DFT results

vdW-DF2 predicts that In3ZnBa (I4mm) (remark: without LO-TO splitting) has a highest optical phonon frequency at Γ of 148 cm-1. DFT-r2SCAN predicts that AlCu (P6/mmm) (remark: without LO-TO splitting) has a highest optical phonon frequency at Γ of 358 cm-1. DFT (LDA) predicts that Ge2S3 (R-3) (remark: doubtful: it relaxed to a cell whose proportions differ from the given one's by over 8%; without LO-TO splitting) has a highest optical phonon frequency at Γ of 293 cm-1. DFT-r2SCAN predicts that Ag2GeTeO6 (R3) (remark: without LO-TO splitting) has a highest optical phonon frequency at Γ of 682 cm-1. DFT-PBEsol gives GaLiTe2 (P3m1) (remark: without LO-TO splitting) a highest optical phonon frequency at Γ of 339 cm-1. As measured, GaLiTe2 (I-42d) has a highest zone-centre phonon of 340 cm⁻¹ (Raman and infrared spectra). DFT-r2SCAN gives Cu2FeCa3O6 (C2/m) (remark: without LO-TO splitting) a highest optical phonon frequency at Γ of 606 cm-1. DFT-r2SCAN predicts that NiAs-type SnPt (+1.6% biaxial strain in the (11-20) plane) (remark: without LO-TO splitting) has a highest optical phonon frequency at Γ of 172 cm-1. PET-MAD-S 1.6 (machine-learned potential) predicts that In6Au2AgNi3 (R-3) (+3% biaxial strain in the (0001) plane) (remark: without LO-TO splitting) has a highest optical phonon frequency at Γ of 225 cm-1. MACE-MPA-0 (machine-learned potential) gives MgSiO3 (Ibam) (remark: without LO-TO splitting) a highest optical phonon frequency at Γ of 1074 cm-1. In experiments on MgSiO3 (R-3), the highest zone-centre phonon is 802 cm⁻¹ (powder, 293 K, Raman spectroscopy). DFT-PBEsol gives Zr3C (R-3c) (remark: without LO-TO splitting) a highest optical phonon frequency at Γ of 549 cm-1. HSE06+D3(BJ) predicts that WVS3Se (P3m1) (remark: without LO-TO splitting) has a highest optical phonon frequency at Γ of 479 cm-1. DFT-PBEsol gives B20 NiSi (P2_13) (remark: without LO-TO splitting) a highest optical phonon frequency at Γ of 383 cm-1. When NiSi (Pnma) is measured, the highest zone-centre phonon is 398 cm⁻¹ (film, Raman scattering at room temperature). DFT-PBEsol gives CaK2Cl4 (C2/m) (+1% biaxial strain in the (010) plane) (remark: without LO-TO splitting) a highest optical phonon frequency at Γ of 243 cm-1. GFN1-xTB (tight binding) predicts that In3BAs4 (Pmm2) (remark: without LO-TO splitting) has a highest optical phonon frequency at Γ of 630 cm-1. SevenNet-0 (machine-learned potential) predicts that ZrRuFePb (F-43m) (on the lattice of ZrRuFeSn) (remark: without LO-TO splitting) has a highest optical phonon frequency at Γ of 167 cm-1. DFT-r2SCAN gives Cd2HgSTe2 (Cm) (remark: without LO-TO splitting) a highest optical phonon frequency at Γ of 255 cm-1. rVV10 gives SnHgS2 (P6_3mc) (remark: without LO-TO splitting) a highest optical phonon frequency at Γ of 297 cm-1. DFT-r2SCAN gives W4Ta (R-3m) (+2% biaxial strain in the (11-20) plane) (remark: without LO-TO splitting) a highest optical phonon frequency at Γ of 202 cm-1. DFT-r2SCAN predicts that Li2AcBSe3S (Cm) (remark: without LO-TO splitting) has a highest optical phonon frequency at Γ of 626 cm-1. DFT-PBEsol gives Pb4Se2STe (Cm) (-1% uniaxial strain along [001]) (remark: without LO-TO splitting) a highest optical phonon frequency at Γ of 173 cm-1. PET-OMat-S (machine-learned potential) predicts that Sc2RuCu2 (I4/mmm) (remark: without LO-TO splitting) has a highest optical phonon frequency at Γ of 297 cm-1. DFT-r2SCAN gives SnPb3STe3 (R3m) (-1% uniaxial strain along [0001]) (remark: without LO-TO splitting) a highest optical phonon frequency at Γ of 183 cm-1. PET-MAD-S 1.6 (machine-learned potential) gives Fe6AlGaSi4 (I4/mmm) (+3% uniaxial strain along [001]) (remark: without LO-TO splitting) a highest optical phonon frequency at Γ of 425 cm-1. PET-OMAD-S (machine-learned potential) gives In2Ga5N7 (I-4m2) (remark: without LO-TO splitting) a highest optical phonon frequency at Γ of 651 cm-1. PET-OMat-S (machine-learned potential) predicts that HgZn2CdSSe3 (Cm) (+1.5% biaxial strain in the (001) plane) (remark: without LO-TO splitting) has a highest optical phonon frequency at Γ of 248 cm-1. DFT-HSE06 predicts that CuAgSi (P-6m2) (remark: without LO-TO splitting) has a highest optical phonon frequency at Γ of 251 cm-1. PET-OMAD-S (machine-learned potential) gives GaAgHf (P-6m2) (on the lattice of HfPdGa) (remark: without LO-TO splitting) a highest optical phonon frequency at Γ of 247 cm-1. DFT-HSE06 predicts that TlRb2CsCl6 (R3) (remark: without LO-TO splitting) has a highest optical phonon frequency at Γ of 249 cm-1. DFT-PBEsol predicts that HfTl2Cl2Br4 (C2/m) (remark: without LO-TO splitting) has a highest optical phonon frequency at Γ of 296 cm-1. DFT-r2SCAN predicts that BaMg2O3 (Immm) (at 4 GPa) (remark: without LO-TO splitting) has a highest optical phonon frequency at Γ of 561 cm-1. DFT-r2SCAN predicts that Hg3BeTeS3 (R3m) (-2.4% uniaxial strain along [1-100], other dimensions held) (remark: without LO-TO splitting) has a highest optical phonon frequency at Γ of 526 cm-1. Stillinger-Weber (force field) gives ordered Hg0.2Zn0.8Te (I-4m2) (at 2 GPa) (remark: without LO-TO splitting) a highest optical phonon frequency at Γ of 285 cm-1.